Calculated properties

Formula	Symmetry	Functional	Remark	Result	experiment
ScOsO4	I41md	r²SCAN	-	mass per unit volume 7.25 g/cm³; ΔE vs. competing phases 17 meV/atom; cohesive energy E_c 6.17 eV per atom	-
Bi₄O₅S	Pbcn	r²SCAN	-	V/N 18.7 Å³ per atom	-
GePtTe	Pca2₁	r2SCAN+rVV10	-	mass per unit volume 10.61 g/cm³; ΔE vs. competing phases 9 meV/atom; cohesive energy E_c 4.73 eV per atom	-
AlOsTiV	F4̄3m	r²SCAN	-	mass per unit volume 9.04 g/cm³; ΔE vs. competing phases 37 meV/atom; cohesive energy E_c 5.81 eV per atom; N(E_F) 0.72 per eV per atom	-
(310)-oriented A15 AlNb₃ surface	-	GGA-PBEsol	-	surface energy per unit area 2.35 J m-2	-
B₂GaSc₂	Pmm2	r²SCAN	-	ΔH_f -0.74 eV per atom	-
Fe(CH₆N₃)₂(SO₄)₂F	C2/c	HSE	-	calculated E_g 3.27 eV	-
C₂N₄O₄S₃	C2/c	HSE06+D3	-	net spin moment 0.00 μB/atom	-
(110)-oriented GeHSi₂ surface	P1̄	r²SCAN	-	surface energy per unit area 0.82 J m-2	-
Fe₂Ge₃Pd₃	P6₃/mcm	r²SCAN	-	ΔH_f -0.27 eV per atom	-
AlIn₂O₆V	P6̄m2	r²SCAN	the magnetic order is undecided	maximum magnetic moment on an individual atom 1.46 μ_B; magnetisation μ_0M 0.21 T; abs(P(E_F)) 95 %; energy change from FM to the most stable non-FM ordering 0.0 meV per magnetic atom	-
Al2HfN3	P3m1	r²SCAN	-	mass per unit volume 6.99 g/cm³; ΔE vs. competing phases 23 meV/atom; cohesive energy E_c 6.36 eV per atom; N(E_F) 0.04 per eV per atom	-
Ni₂Pd₃	P3̄m1	r²SCAN	-	mass per unit volume 10.68 g/cm³; ΔE vs. competing phases 27 meV/atom; cohesive energy E_c 4.31 eV per atom; N(E_F) 0.45 per eV per atom	-
CaFeO₂	R3̄m	r2SCAN+U	-	V/N 11.7 Å³ per atom	CaFeO2 (P4/mmm): volume 12.69 Å³/atom (diffraction)
BiO₆Ti₂	P3̄1m	PET-MAD, harmonic, on a structure that the potential relaxed and DFT didn't	-	wavenumber of the lowest-lying q = 0 optical phonon computed with an ML potential (negative for an unstable mode) 75 cm^-1; highest Γ-point phonon frequency without LO-TO splitting (machine-learning potential) 735 cm^-1; minimum phonon frequency over cell-doubling q-points with a machine-learned interatomic potential (negative values denote imaginary frequencies) 55 cm^-1; wavenumber of the largest imaginary mode from a machine-learned force field (written as negative, 0 if absent) 0 cm^-1; MLIP maximum phonon frequency 764 cm^-1; mean phonon frequency ⟨ω⟩ (MLIP) 358 cm^-1	-
BaAlO2(O2)	P1	r²SCAN	-	V/N 15.2 Å³ per atom	-
Ag₂O₄ScY	Pnnm	r²SCAN	-	calculated smallest valence-to-conduction band separation at the same k-point 2.73 eV	-
V2ZnSn2	P3m1	r²SCAN	-	calculated E_g 0.00 eV	-
In₂O₆Ru	P321	r²SCAN	-	calculated E_g 0.00 eV	-
Mn2SiO6	Pbcn	HSE	-	net spin moment 0.00 μB/atom	-
GaO	P6₃/mmc	r²SCAN	-	net spin moment 0.00 μB/atom	-
(101̄0)-oriented OZr₃ surface	R3̄m	r²SCAN	-	surface energy per unit area 1.67 J m-2	-
As₂MoRu	P2₁	r2SCAN+rVV10	-	ΔH_f -0.21 eV per atom	-
Co₄CrSi₄Ti₃	P6̄2m	r²SCAN	the magnetic order is undecided	maximum magnetic moment on an individual atom 2.75 μ_B; magnetisation μ_0M 0.11 T; abs(P(E_F)) 12 %; energy change from FM to the most stable non-FM ordering -26 meV per magnetic atom	-